PBE+D3(BJ) predicts that PtSn2Nb2S10 in Cm (+3% shear strain between [001] and [010]) (remark: doubtful: the cells may differ in a second way, such as a distortion that only some of them made, so their differences needn't come from the stated change) has an energy relative to the unstrained cell of 0.862 meV/atom and a shear stress of 0.891 GPa.
DFT (PBEsol) predicts that calcium nitride bromide in R-3m (+0.75% (0001) biaxial strain) has a volume of 20 Å³/atom.
DFT (PBE) predicts that ordered In₀.₅Ga₀.₅N in P-6m2 has a volume of 14 Å³/atom.
PW91 gives ScInN2 in R-3m (-1.6% biaxial strain in the (0001) plane) a volume of 12 Å³/atom.
DFT (PBEsol) gives lutetium nickel borocarbide in I4/mmm (+3.6% (110) biaxial strain) a lattice constant a of 3.466 Å, a lattice constant c of 10.85 Å, a density of 8.318 g/cm³, a mean distance to the nearest neighbour of 1.858 Å, a shortest distance from C to its first shell of neighbours of 1.516 Å and a longest distance from C to its first shell of neighbours of 1.516 Å. In the lab, unstrained LuNi2B2C (I4/mmm) shows a = 3.464, c = 10.631 Å (diffraction).
GFN1-xTB (tight binding) gives Al₃As₄In₄P₃ in R3m (-0.5% (0001) biaxial strain) an energy relative to the unstrained cell of 0.412 meV/atom and a mean in-plane stress, positive in tension of -0.505 GPa.
WC gives diamond cubic elemental silicon a volume of 20 Å³/atom. As measured, it has a volume of 20.02 Å³/atom (300 K, diffraction).
DFT (PBEsol) predicts that Fe₇Mn in P-6m2 has a volume of 10 Å³/atom.
PET-MAD-S 1.6 (machine-learned potential) gives Al3P2As in Imm2 an elastic Debye temperature of 475.4 K.
GW (G0W0 from PBE) gives ε-iron monosilicide (remark: doubtful: the step to a band edge, which was taken from another method's bands, may not hold here) a computed band gap of 0.2 eV. As measured, it has a band gap of 0.06 eV (cubic, single crystal, electrical resistivity).
DFT (PBEsol) gives AlGaInO₆Sc in Cm a volume of 11 Å³/atom.
DFT (r2SCAN) gives N₃RuTa₂ in P3 a volume of 11 Å³/atom.